Calculated properties

Calculations on Ca2LaO6Ru (Pc) with r²SCAN+rVV10, Reuss's bound at 300 K yield a Reuss bulk modulus at 300 K by r2SCAN of 139.7 GPa.

With r²SCAN+rVV10, Reuss's bound at 300 K, we obtain for CaTh3N4 (Pm-3m) a Reuss bulk modulus at 300 K by r2SCAN of 168.7 GPa.

With r²SCAN, Reuss's bound at 300 K, we obtain for CoNdSi3 (I4mm) a Reuss bulk modulus at 300 K by r2SCAN of 120.0 GPa.

With r²SCAN, Reuss's bound at 300 K, we obtain for GaNTi2 (P6_3/mmc) a Reuss bulk modulus at 300 K by r2SCAN of 164.2 GPa. In experiments on GaNTi2 (P63/mmc), the bulk modulus is 189 GPa (anvil cell compression).

Calculations on Rb2NaGaF6 (Fm-3m) with r²SCAN, Reuss's bound at 300 K yield a Reuss bulk modulus at 300 K by r2SCAN of 42.3 GPa.

Calculations on γ-MoC (P-6m2) with r²SCAN, Reuss's bound at 300 K yield a Reuss bulk modulus at 300 K by r2SCAN of 351.1 GPa.

Calculations on AsB6 (R-3m) with r²SCAN, Reuss's bound at 300 K yield a Reuss bulk modulus at 300 K by r2SCAN of 183.5 GPa. Measurements on it find a bulk modulus of 150 GPa (powder, 300 K, synchrotron X-ray diffraction in a diamond anvil cell).

Calculations on chalcopyrite As2CdSi with r²SCAN+rVV10, Reuss's bound at 300 K yield a Reuss bulk modulus at 300 K by r2SCAN of 69.0 GPa.

Calculations on CaCo2Si2 (I4/mmm) with r²SCAN, Reuss's bound at 300 K yield a Reuss bulk modulus at 300 K by r2SCAN of 109.7 GPa.

With r²SCAN, Reuss's bound at 300 K, we obtain for O7Pt2Sc2 (Fd-3m) a Reuss bulk modulus at 300 K by r2SCAN of 217.1 GPa.

With r²SCAN, Reuss's bound at 300 K, we obtain for Te4Ti5 (I4/m) a Reuss bulk modulus at 300 K by r2SCAN of 62.3 GPa.

With r²SCAN+rVV10, Reuss's bound at 300 K, we obtain for AgCuGeTe4Zn (I-4) a Reuss bulk modulus at 300 K by r2SCAN of 51.1 GPa.

Calculations on orthorhombic GeMgN2 with r²SCAN+rVV10, Reuss's bound at 300 K yield a Reuss bulk modulus at 300 K by r2SCAN of 159.3 GPa.

With r²SCAN, Reuss's bound at 300 K, we obtain for B2CoW2 (Immm) a Reuss bulk modulus at 300 K by r2SCAN of 347.1 GPa.

With r²SCAN, Reuss's bound at 300 K, we obtain for ScAlO3 perovskite (Pnma) a Reuss bulk modulus at 300 K by r2SCAN of 216.2 GPa. In experiments on ScAlO3 (Pnma), the bulk modulus is 218 GPa (isothermal equation of state from diffraction to 5.2 GPa).

With r²SCAN, Reuss's bound at 300 K, we obtain for Eu3SnO (Pm-3m) a Reuss bulk modulus at 300 K by r2SCAN of 53.4 GPa.